formula; symmetry; system; method; result; measured
GaInAlN3; C2/m; -; DFT (PBEsol); "unit cell dimension a 15.93 Å; unit cell dimension b 3.046 Å; c lattice constant 5.301 Å; crystallographic density D_x 6.939 g/cm^3; mean nearest-neighbour (NN) spacing 2.106 Å; conventional unit cell angle β 109.4 deg"; -
AlBN2; P3m1; scandium-for-aluminum substitution (Sc_Al) (site 1 of 2), -2% biaxial strain in the (0001) plane (indexed on the ordered cell), 1 in 8; DFT (PBEsol); "unit cell dimension a 2.785 Å; c lattice constant 9.556 Å; doped-site bond distance d_avg, averaged over the 4 nearest neighbours 1.947 Å; volumetric strain based on volume per atom 1.548 %"; -
LaYO3; Cm; N substituting for O (next to 1 La and 2 Y), 5.56% N; DFT (PBE); "unit cell dimension a 13.71 Å; unit cell dimension b 3.789 Å; c lattice constant 9.178 Å; doped-site bond distance d_avg, averaged over the 3 nearest neighbours 2.360 Å; volumetric strain based on volume per atom 0.745 %"; -
MoSTe; P3m1; phosphorus-for-tellurium substitution (P_Te) (site 3 of 4), substituted fraction x = 1/12; PBE+D3(BJ); "unit cell dimension a 3.309 Å; c lattice constant 25.56 Å; doped-site bond distance d_avg, averaged over the 3 nearest neighbours 2.435 Å; volumetric strain based on volume per atom -1.114 %"; -
TiSnSe4; C2/m; -; PBE+D3(BJ); "unit cell dimension a 13.33 Å; unit cell dimension b 3.631 Å; c lattice constant 6.621 Å; crystallographic density D_x 5.737 g/cm^3; mean nearest-neighbour (NN) spacing 2.598 Å; conventional unit cell angle β 119.4 deg"; -
ordered GaSe0.75S0.25; P3m1; tin-for-gallium substitution (Sn_Ga) (site 2 of 4), substituted fraction x = 1/16; PBE+D3(BJ); "unit cell dimension a 3.758 Å; c lattice constant 15.78 Å; doped-site bond distance d_avg, averaged over the 4 nearest neighbours 2.639 Å; volumetric strain based on volume per atom 0.645 %"; -
ordered W0.5Mo0.5O3; Pmn21; -; r2SCAN+rVV10; "unit cell dimension a 3.720 Å; unit cell dimension b 13.76 Å; c lattice constant 3.833 Å; crystallographic density D_x 6.363 g/cm^3; mean nearest-neighbour (NN) spacing 1.776 Å; average layer-to-layer distance 6.878 Å"; -
Zr2CO; R-3m; -; DFT (PBE); "unit cell dimension a 3.287 Å; c lattice constant 16.33 Å; crystallographic density D_x 6.862 g/cm^3; mean nearest-neighbour (NN) spacing 2.305 Å; smallest interatomic separation 2.272 Å"; -
ordered Ta1.5Nb0.5TiC3; Pm; -; DFT (PBE); "unit cell dimension a 5.429 Å; unit cell dimension b 3.141 Å; c lattice constant 7.681 Å"; -
rh-indium oxide; -; tungsten-for-indium substitution (W_In), substituted fraction x = 1/12; DFT (r2SCAN); "unit cell dimension a 5.568 Å; c lattice constant 14.66 Å; doped-site bond distance d_avg, averaged over the 6 nearest neighbours 1.989 Å; volumetric strain based on volume per atom 2.274 %"; -
BaCdPF; P4/nmm; -; DFT (r2SCAN); "unit cell dimension a 4.347 Å; c lattice constant 9.527 Å"; a = 4.33 Å (powder)
ordered WGe0.5Si0.5; P-6m2; -; DFT (PBEsol); "unit cell dimension a 3.138 Å; c lattice constant 7.095 Å; crystallographic density D_x 12.85 g/cm^3; mean nearest-neighbour (NN) spacing 2.516 Å; smallest interatomic separation 2.495 Å"; -
TiTaNb4N6; P3m1; carbon-for-nitrogen substitution (C_N) (site 1 of 6), with 16.7% carbon; DFT (r2SCAN); "unit cell dimension a 2.962 Å; c lattice constant 17.07 Å; doped-site bond distance d_avg, averaged over the 6 nearest neighbours 2.196 Å; volumetric strain based on volume per atom 1.225 %"; -
Be3ZnO4; Amm2; fluorine-for-oxygen substitution (F_O) (next to 4 Be), substituted fraction x = 1/16; DFT (PBE); "unit cell dimension a 2.789 Å; unit cell dimension b 6.919 Å; c lattice constant 7.394 Å; doped-site bond distance d_avg, averaged over the 4 nearest neighbours 2.092 Å; volumetric strain based on volume per atom 3.196 %"; -
ThCu2; P6/mmm; Co substituting for Cu, 4.17% Co; DFT (r2SCAN); "unit cell dimension a 4.340 Å; c lattice constant 3.515 Å; doped-site bond distance d_avg, averaged over the 3 nearest neighbours 2.546 Å; volumetric strain based on volume per atom -0.289 %"; -
Sn2S3Se; Ima2; Ga substituting for Sn (next to 4 S and 2 Se), 1 in 8; DFT (PBE); "unit cell dimension a 7.357 Å; unit cell dimension b 10.70 Å; c lattice constant 7.514 Å; doped-site bond distance d_avg, averaged over the 6 nearest neighbours 2.567 Å; volumetric strain based on volume per atom -2.813 %"; -